Calculated properties

## ScCdAu4 (F-43m)
DFT-HSE06 results
lowest Γ-point phonon frequency excluding acoustic modes (imaginary reported as negative): -40.41 1/cm

## In4AlPAs4 (Imm2), +3% uniaxial strain along [100], other dimensions held
DFT-HSE06 results
lowest Γ-point phonon frequency excluding acoustic modes (imaginary reported as negative): 48.98 1/cm

## hafnon (HfSiO₄), uniaxial strain ∥ [110]: -1%
DFT-PBEsol results
lowest Γ-point phonon frequency excluding acoustic modes (imaginary reported as negative): 132.3 1/cm
mean κ_lat (T = 300 K): 19.48 W/m·K
lattice thermal conductivity κ⊥ (normal to c) at 300 K: 18.99 W/m·K
lattice thermal conductivity κL along c at 300 K: 20.46 W/m·K
directionally averaged lattice thermal conductivity at 300 K without isotope scattering: 19.60 W/m·K
measured: unstrained HfSiO4 (I41/amd): thermal conductivity 11 W/(m K) (polycrystal, 295 K)

## wolframite-type MgWO4 (P2/c)
DFT-PBEsol results
lowest Γ-point phonon frequency excluding acoustic modes (imaginary reported as negative): 97.07 1/cm

## AlIrBe₄ (F4̄3m, cubic)
PET-OMAD-S (machine-learned potential) results
lowest Γ-point phonon frequency excluding acoustic modes (imaginary reported as negative): 242.6 1/cm
mean κ_lat (T = 300 K): 20.98 W/m·K
directionally averaged lattice thermal conductivity at 300 K without isotope scattering: 21.05 W/m·K

## AgRhF4 (Cmmm)
optB88-vdW results
lowest Γ-point phonon frequency excluding acoustic modes (imaginary reported as negative): -69.75 1/cm

## HfTa2Zr3N6 (P-6m2)
PET-OMat-S (machine-learned potential) results
lowest Γ-point phonon frequency excluding acoustic modes (imaginary reported as negative): 63.17 1/cm

## TiNbC (P4/nmm, tetragonal)
PET-MAD-S 1.6 (machine-learned potential) results
lowest Γ-point phonon frequency excluding acoustic modes (imaginary reported as negative): 146.9 1/cm